First-principles data

| Crystal | Symmetry | System | Theory | Theoretical band gap [eV] | experimental value |
|---|---|---|---|---|---|
| GaFe3N | Cmcm | (001) in-plane biaxial strain of +1% | HSE06 | 0.00 | - |
| HfO2 | P42/nmc | - | HSE06 | 6.36 | HfO2 (phase not stated): band gap 5.68 eV |
| Si2H2Cl4 | P21/c | - | HSE06+D3(BJ) | 5.79 | - |
| Bi2NiPdLa2 | P-6m2 | keeping the La2PdNiSb2 lattice | HSE06 | 0.00 | - |
| Pb3ZnLa5 | P6_3/mcm | (0001) in-plane biaxial strain of -0.8% | HSE06 | 0.00 | - |
| Al4Ni2CoTa | P4/mmm | - | MS-B86bl | 0.00 | - |
| ZnSn4Se5 | I4 | - | HSE06 | 0.77 | - |
| LaCuSO | R3m | - | HSE06 | 3.25 | LaCuSO (P4/nmm): band gap 3.1 eV |